compound  space group  system  lab value  functional  remark  result
Na3PAs2Br2  Fmm2  -  -  PET-OMAD-S (machine-learned potential)  -  volume 29.1 Å³/atom
BST50  Amm2  -  -  PBE  -  electron effective mass 0.64 m_e
La3Co2Sn7  Cmmm  -  a = 4.59, b = 27.6, c = 4.6 Å (diffraction, on the paper's own axes)  PBE  -  lattice constant a 4.638 Å; lattice constant b 27.79 Å; lattice constant c 4.644 Å
ScAl3O6  R32  R32 order with 50% unlike pairs  -  PBEsol  -  volume 9.3 Å³/atom
ordered In$_{0.5}$Ga$_{0.5}$S  I222  -  -  PET-MAD-S 1.6 (machine-learned potential)  -  lowest optical phonon at the zone centre (negative if imaginary) -54.29 cm⁻¹
CdP2  I4122  +1.5% shear strain between [110] and [001]  unstrained CdP2 (P43212): band gap 2.06 eV (single crystal, 300 K)  WC  -  calculated smallest direct gap 1.478 eV
Sn2S3Se  P3m1  at 1 GPa  -  GW (G0W0@LDA)  -  calculated band gap 0.81 eV
4H-zinc sulphide  -  +1.5% equibiaxial strain in (0001), other strain components zero  unstrained ZnS (hexagonal (C6v)): electron mass 0.28 m_e (single crystal)  r²SCAN  -  electron effective mass 0.19 m_e
Ta$_2$Nb$_4$C$_3$ (tantalum niobium carbide)  C2/m  C2/m chemical order, 50% hetero-pairs  -  PBE  -  formation energy -0.58 eV/atom
ordered PdGe$_{0.25}$Si$_{0.75}$  Pm  -  -  PET-OMat-S (machine-learned potential)  -  shear modulus (Hill average) 48.52 GPa; Young's modulus (Hill average) 130.1 GPa; Poisson's ratio (Hill average) 0.341; longitudinal speed of sound in a polycrystal 5.075 km/s; transverse speed of sound in a polycrystal 2.491 km/s; elastic Debye temperature 334.3 K
K2NiF4-type Sr$_2$HfO$_4$  -  +2% uniaxial deformation along [100]  -  PET-OMAD-S (machine-learned potential)  -  volume 15.1 Å³/atom
intermetallic LuFeAl  Amm2  -  -  PBE  -  lattice constant a 8.571 Å; lattice constant b 5.316 Å; lattice constant c 9.081 Å
PtNi$_3$GeSi$_3$  Pm  at p = 2 GPa  -  PBEsol  -  density of states within about 0.2 eV of the Fermi level 0.295 states/eV per atom
InGa$_2$Al$_2$P$_5$ (indium gallium aluminum phosphide)  R3m  (11-20) biaxial strain, ε = -3%  -  PBE  -  hole mass (harmonic mean over directions) 0.308 m_e; energy relative to the unstrained cell 19.92 meV/atom; mean in-plane stress, positive in tension -5.023 GPa
GdCoPd12  Fm-3c  -  -  PBE+U  -  volume 17.1 Å³/atom
La$_2$CrAlO$_6$ (lanthanum chromium aluminum oxide)  R-3  -  -  PBE  -  electron effective mass 1.71 m_e
ScGa$_2$AlO$_6$ (scandium gallium aluminum oxide)  R3  (0001) biaxial strain, ε = +3%  -  PBE  -  mean in-plane stress, positive in tension 11.64 GPa
diamond-cubic germanium  Fd-3m  -  -  rev-vdW-DF2  -  calculated band gap 0.00 eV
YbMg$_2$Sb$_2$ (ytterbium magnesium antimonide)  P-3m1  (0001) biaxial strain, ε = +0.75%  -  PBEsol  4f levels left out  energy relative to the unstrained cell 0.944 meV/atom; mean in-plane stress, positive in tension 0.736 GPa
SnGe4Si  Imm2  -  -  PBEsol  -  volume 24.2 Å³/atom
Sn$_2$Pb$_5$Si (tin lead silicide)  R3m  -  -  SCAN  -  volume 36.7 Å³/atom
Re2Se3Te  P3m1  -  -  r²SCAN  -  calculated band gap 0.00 eV
Eu2SSe  R-3m  -  -  PBE  -  volume 26.5 Å³/atom
β-molybdenum disilicide  -  (0001) biaxial strain, ε = +1.2%  unstrained MoSi2 (I4/mmm): highest zone-centre phonon 440 cm⁻¹ (Raman scattering)  PET-OMAD-S (machine-learned potential)  without LO-TO splitting  highest zone-center phonon 406 cm-1